| crystal | space group | case | functional | atomic volume [Å^3/atom] | experiment |
|---|---|---|---|---|---|
| 4H-SiC | P63mc | at 5 GPa | DFT-PBEsol | 10.1 | SiC (R3m) at ambient pressure: volume 10.33 Å³/atom (diffraction) |
| Li4Sr3Ge2N6 | C2/m | - | DFT-HSE06 | 12.8 | volume 12.94 Å³/atom (diffraction) |
| ordered Mg0.75Zn0.25Se | P-43m | - | DFT-PBEsol | 25.2 | - |
| Fr2AsCl5 | I4mm | - | vdW-DF-cx | 34.9 | - |
| TaAu3Zn2 | P4/mmm | - | DFT-r2SCAN | 16.2 | - |
| V2Mo | Fd-3m | - | DFT-PBEsol | 13.9 | - |
| CuRhCa2N | P4/mmm | - | DFT-PBEsol | 18.0 | - |
| IrSi | P4/nmm | - | DFT (LDA) | 13.5 | IrSi (Pnma): volume 13.99 Å³/atom (diffraction) |
| CdAg2I4 | I-42m | - | DFT-PBEsol | 36.1 | - |
| SiWO5 | Amm2 | - | PET-OMat-S (machine-learned potential) | 12.0 | - |
| rhombohedral CuLaO3 | - | +1.2% uniaxial strain along [0001] | PET-OMat-S (machine-learned potential) | 11.8 | unstrained CuLaO3 (R-3c): volume 11.54 Å³/atom (diffraction) |
| Rh3W | P63/mmc | - | DFT-PBEsol | 13.9 | volume 14.00 Å³/atom (diffraction) |